Simulation summary

perovskite BaZrS3 [Pnma], on the r2SCAN+rVV10 structure
functional: r2SCAN+rVV10 with independent particles and HSE06's gap
remark: at long wavelengths
refractive index (RI): 2.80
birefringence: 0.0118

RbTiO(AsO4) [Pna21]
functional: B3LYP
remark: of the electrons alone, at long wavelengths
refractive index (RI): 1.81
birefringence: 0.0680
measured: refractive index 1.8294 (at 633 nm, least principal value), size of the birefringence 0.0782 (at 1064 nm)

bunsenite (NiO)
functional: DFT (PBEsol)
remark: of the electrons alone, at long wavelengths
refractive index (RI): 4.73
birefringence: 0.000
measured: refractive index 2.33 (298 K, in the visible), size of the birefringence 0.003 (at 590 nm, thin layer, single antiferromagnetic domain below Néel temperature, optic axis [111], approximate)

weissbergite (TlSbS2) [P-1]
functional: DFT (PBEsol)
remark: of the electrons alone, at long wavelengths
refractive index (RI): 3.49
birefringence: 0.625

scheelite-type MoPbO4
functional: HSE06+D3
remark: D3 may have made this false; of the electrons alone, at long wavelengths
refractive index (RI): 2.16
birefringence: 0.0788
measured: refractive index 2.3 (mean index), size of the birefringence 0.122 (wulfenite, at 589 nm)

layered perovskite Nb2Sr2O7 [Cmc21]
functional: r2SCAN+D3
remark: of the electrons alone, at long wavelengths
refractive index (RI): 2.09
birefringence: 0.127
measured: refractive index 2.06 (at 589 nm, least principal value)

Nb2MgO6 [Pbcn]
functional: PBE0
remark: of the electrons alone, at long wavelengths
refractive index (RI): 2.06
birefringence: 0.166

rock-salt SrSe [Fm-3m]
functional: DFT (LDA)
remark: of the electrons alone, at long wavelengths
refractive index (RI): 2.35
birefringence: 0.000
measured: refractive index 2.252 (at 540 nm)

γ-CuCl
functional: PBE0
remark: of the electrons alone, at long wavelengths
refractive index (RI): 1.91
birefringence: 0.000
measured: refractive index 1.93 (at 589 nm, 298 K)

cubic perovskite SnBaO3
functional: revPBE+D3
remark: of the electrons alone, at long wavelengths
refractive index (RI): 2.23
birefringence: 0.000
measured: refractive index 2.35 (cubic perovskite, single crystal, at 355 nm)

beta-CdP2 [P43212], on the r2SCAN structure
functional: DFT (PBEsol)
remark: on the structure from r²SCAN, of the electrons alone, at long wavelengths
refractive index (RI): 3.20
birefringence: 0.106
measured: refractive index 3.422 (single crystal, at 632.8 nm, in the basal plane, 293 K)

TlTiO(PO4) [Pna21]
functional: DFT (PBE)
remark: of the electrons alone, at long wavelengths
refractive index (RI): 2.11
birefringence: 0.0722